Calculated properties

When MgBe2S3 [P-4m2] is calculated with HSE06, the magnetization M is 0.00 μB/atom. We ran r²SCAN on the (0001) surface of BaLaY3Si3O13 [P-3] and found that its E_surf is 0.59 J/m^2. When YTcRu [Ima2] is calculated with r²SCAN, the resistivity ρ at 300 K is 55.3 μΩ·cm. We ran TASK on HfZr2N4 [Imma] and found that its calculated smallest vertical gap minus fundamental gap at the TASK level is 0.19 eV. We ran isotropic Eliashberg theory in r2SCAN on Ti2NbC2N [P-3m1] (spin-orbit: if heavy) and found that its Tc (iso. Eliashberg, r2SCAN, incl. any SOC correction) is 5.8 K. We ran r²SCAN on TmY7Ac8O24 [P-1] and found that its ε_inf is 4.13, its frequency of the lowest Γ-point optical mode is 61 cm⁻¹, its highest zone-centre phonon wavenumber with the longitudinal-optical (LO) correction is 615 cm⁻¹ and its mean infrared-active phonon frequency is 114 cm⁻¹. When Cd [Fm-3m] (no spin) is calculated with r²SCAN, the formation enthalpy is 0.03 eV atom⁻¹. As measured, Cd (α) has a formation enthalpy of -0.14 kcal/mol, or -0.00607 eV/atom. We ran PBEsol on a (2 1 1)-oriented surface of Tc5Si3 [I4/mcm] and found that its work function Φ is 4.78 eV. We ran Meep, on r2SCAN with the gap of HSE06 on Tl2AgBrCl2 [P1] and found that its wire-grid polarizer extinction ratio at 193 nm is 36.1 dB and its wire grid polarizer transmission (193 nm) is 26 %. We ran r2SCAN+U on Li2NiGe3O8 [P4332] and found that its volume is 9.8 Å³ per atom. In experiments on Li2NiGe3O8 (P4332), the volume is 9.78 Å³/atom (diffraction). When BaMgSc2Al2Si2O12 [C2] is calculated with r²SCAN, the B0 is 98 GPa. When Tl2PdAs4Se8 [Cm] (temperature: 300) is calculated with Boltzmann equation in r2SCAN+rVV10, the mean relative phonon linewidth at room temperature (BTE, r2SCAN) is 8.93 %. We ran HSE06 on SrMgPF [P4/nmm] and found that its formation enthalpy is -2.18 eV atom⁻¹. We ran r²SCAN on Pd8SiS [P-4] and found that its bandwidth of hyperbolic dispersion is 0.00 eV, its chroma is 8, its lightness index L* is 79, its colour coordinate a* is 2, its yellowness (b*) is 7 and its minimum plasma energy over polarizations is 2.07 eV. When TiP-type HfAs is calculated with phonons alone in r2SCAN, at 300 K, the r2SCAN electron mean free path at room temperature is 7.8 nm. We ran PBE0 on ZnPd3O7 [R-3] and found that its calculated bandgap energy is 3.55 eV. We ran HSE06 on galena (PbS) [Fm-3m] and found that its calculated bandgap energy is 0.84 eV. When PbS (Fm-3m) is measured, the band gap is 0.4 eV (298 K). When Co2FeGa [Fm-3m] is calculated with r²SCAN, the spectral width of the transparent region above the lowest plasmon frequency is 0.00 eV, the bandwidth of hyperbolic dispersion is 0.00 eV, the chroma is 15, the lightness index L* is 86, the colour coordinate a* is -10 and the yellowness (b*) is 12. When Ag2SiO3 [Pca21] is calculated with r2SCAN+rVV10, the volume is 13.2 Å³ per atom. Experiment gives Ag2SiO3 (P212121) a volume of 13.35 Å³/atom (diffraction). When B5As4P [I-4] is calculated with r²SCAN, the formation enthalpy is -0.18 eV atom⁻¹. We ran r2SCAN+rVV10 on Li2Sc2O [Fd-3m] (remark: the magnetic order is undecided) and found that its magnetization M is 0.28 μB/atom. We ran HSE06+D3 on (SF3)(BF4) [Cmc21] and found that its formation enthalpy is -2.30 eV atom⁻¹. In experiments on (SF3)(BF4) (phase not stated), the formation enthalpy is -2025 kJ/mol (298 K). We ran Boltzmann equation in the hybrid HSE06 on ZrWRe2N6 [Amm2] (temperature: 300) and found that its direction-averaged lattice thermal conductivity κ_lat at room temperature from the HSE06 phonon BTE is 62.37 W/mK, its LTC in the most thermally resistive direction at room temperature from the phonon Boltzmann equation at the HSE06 level is 25.14 W/mK, its highest-to-lowest directional ratio of lattice thermal conductivity κl at room temperature obtained by solving the BTE with HSE06 is 3.25, its HSE06-BTE average phonon linewidth normalized by frequency at room temperature is 0.24 % and its off-diagonal share of the lattice thermal conductivity at room temperature in an HSE06 BTE calculation is 0.26 %. We ran r²SCAN on MgHfN2 [I41/amd] and found that its calculated bandgap energy is 1.19 eV.